First-principles data

With SevenNet-0 (machine-learned potential), we obtain for CdSO3 (P21/m) (on the lattice of PbSO3) (remark: without LO-TO splitting) a highest Γ-point phonon frequency of 916 1/cm.
With r2SCAN meta-GGA, we obtain for BeZrSi (#194) ((101̄0) in-plane biaxial strain of +1.5%) (remark: without LO-TO splitting) a highest Γ-point phonon frequency of 672 1/cm.
Calculations on AlB₂N₃ (#8) (+2% strain along [001], no Poisson relaxation) with DFT (PBE) (remark: without LO-TO splitting) yield a highest Γ-point phonon frequency of 1246 1/cm.
Calculations on Zn₂HgSeTe₂ (#156) ((0001) in-plane biaxial strain of -3.6%) with PET-OMat-S (machine-learned potential) (remark: without LO-TO splitting) yield a highest Γ-point phonon frequency of 207 1/cm.
Calculations on VTaCN (#156) with PET-OMat-S (machine-learned potential) (remark: without LO-TO splitting) yield a highest Γ-point phonon frequency of 704 1/cm.
With DFT-LDA, we obtain for BSbO₄ (#82) (remark: without LO-TO splitting) a highest Γ-point phonon frequency of 944 1/cm.
Calculations on CuAgN (#187) with DFT (PBEsol) (remark: without LO-TO splitting) yield a highest Γ-point phonon frequency of 544 1/cm.
With revPBE+D3(BJ), we obtain for indium monotelluride (#12) (remark: doubtful: it relaxed to a cell whose proportions differ from the given one's by over 8%; without LO-TO splitting) a highest Γ-point phonon frequency of 182 1/cm.
Calculations on FePtPdNi (Pmmm) with DFT (PBE) (remark: without LO-TO splitting) yield a highest Γ-point phonon frequency of 230 1/cm.
Calculations on Co₂GeWO₇ (#8) with PET-OMat-S (machine-learned potential) (remark: without LO-TO splitting) yield a highest Γ-point phonon frequency of 935 1/cm.
Calculations on BiNa (#123) (at a pressure of 0.5 GPa) with r2SCAN meta-GGA (remark: without LO-TO splitting) yield a highest Γ-point phonon frequency of 170 1/cm.
When BaSe (Fm-3m) is measured, the highest zone-centre phonon is 100 cm⁻¹ (infrared reflection TO mode). With PET-OMat-S+D3(BJ) (machine-learned potential), we obtain for rock-salt barium selenide (#225) (remark: without LO-TO splitting) a highest Γ-point phonon frequency of 107 1/cm.